First-principles data

formula, symmetry, case, observed, theory, remark, result
Ga3In2P4Sb, #8, -, -, r2SCAN+rVV10, -, formation enthalpy -0.36 eV/atom
CrRu, #221, -, -, DFT-PBEsol, -, magnetic moment per atom 0.90 μB/atom
Nb6GaBi, #200, -, -, DFT (r2SCAN), -, formation enthalpy -0.11 eV/atom
BaZnSi, #194, -, "a = 4.387, c = 9.683 Å (diffraction)", DFT (r2SCAN), -, unit-cell parameter a 4.353 Å; c-axis length 9.836 Å; crystal density 4.750 g/cm³; average nearest-neighbour interatomic distance 2.847 Å
Mg2LiCuV2O8, #38, -, -, DFT (r2SCAN), -, crystal density 3.821 g/cm³; average nearest-neighbour interatomic distance 1.799 Å; unit-cell parameter a 6.231 Å; cell length b 5.660 Å; c-axis length 8.601 Å; mean nearest-neighbour (NN) distance of copper for a coordination number of 4 2.043 Å
TaSi2CGe2, #44, -, -, PET-MAD-S 1.6 (machine-learned potential), -, volume 17.7 A^3/atom
RbLi2F3, Immm, -, -, DFT-PBEsol, -, crystal density 3.560 g/cm³; average nearest-neighbour interatomic distance 2.067 Å; unit-cell parameter a 3.840 Å; cell length b 3.862 Å; c-axis length 9.833 Å; average nearest-neighbor distance at the 5-coordinate Li site 1.984 Å
MgVSn, #129, at 4 GPa, -, DFT (r2SCAN), -, volume 18.6 A^3/atom
Hf2TiSeS5, #1, -, -, r2SCAN+D3(BJ), doubtful, conduction-band effective mass 0.69 m_e
Ta5Pt, #65, -, -, OFR2, -, electronic density of states near the Fermi level (within about 0.4 eV) 0.824 states/eV per atom
CsRbSb2STe3, #1, -, -, DFT (r2SCAN), -, formation enthalpy -0.68 eV/atom
WSe3, #221, +1.6% biaxial strain in the (001) plane, -, DFT-PBEsol, "doubtful: the k-mesh, or the interpolation on it, may be too coarse; without LO-TO splitting", top zone-centre optical mode 252 cm^-1
IrPd3Cu4, P4/mmm, -, -, PBEsol+SOC, -, electronic density of states near the Fermi level (within about 0.2 eV) 0.963 states/eV per atom
KNa2Au3C6, #12, -, -, DFT-PBEsol, -, ε_∞ (isotropic average) 4.773; isotropically averaged refractive index n(λ → ∞) 2.185
Ge4Si3C, #156, -, -, MS2, -, electronic density of states near the Fermi level (within about 0.2 eV) 0.057 states/eV per atom
Mn2N, P63/mmc, +2.4% biaxial strain in the (0001) plane, -, hybrid DFT (HSE06), -, electronic density of states near the Fermi level (within about 0.2 eV) 0.468 states/eV per atom; energy difference ΔE with respect to the unstrained lattice 21.16 meV atom⁻¹; mean biaxial stress (tension positive) 15.06 GPa